{"formula": "Cd4TeSe3", "sg": "P-43m, no. 215", "xc": "DFT-PBEsol", "atomic volume [Å³/atom]": 29.7}
{"formula": "In5Sb3Te3", "sg": "Pmm2, no. 25", "xc": "PET-OMat-S (machine-learned potential)", "atomic volume [Å³/atom]": 38.1}
{"formula": "strontium niobium oxide Sr2NbO4", "sg": "I4/mmm, no. 139", "case": "pressure: 5 GPa", "xc": "TM", "atomic volume [Å³/atom]": 14.2}
{"formula": "Zn2SnSiN4", "sg": "I-4, no. 82", "case": "-1% biaxial strain parallel to (001)", "xc": "r2SCAN+D3(BJ)", "atomic volume [Å³/atom]": 11.5}
{"formula": "intermetallic Nb6PdPt", "sg": "Pm-3, no. 200", "xc": "PET-OMAD-S (machine-learned potential)", "atomic volume [Å³/atom]": 16.9}
{"formula": "intermetallic V3Mo5", "sg": "P4/mmm, no. 123", "xc": "r2SCAN+rVV10", "atomic volume [Å³/atom]": 14.5}
{"formula": "yttrium niobate (YNbO4)", "sg": "P2/c, no. 13", "xc": "DFT (r2SCAN)", "atomic volume [Å³/atom]": 12.2, "expt.": "YNbO4 (C2/c): volume 12.36 Å³/atom (diffraction)"}
{"formula": "cesium rubidium iodide CsRb3I8", "sg": "Cm, no. 8", "xc": "PET-OMAD-S (machine-learned potential)", "atomic volume [Å³/atom]": 50.5}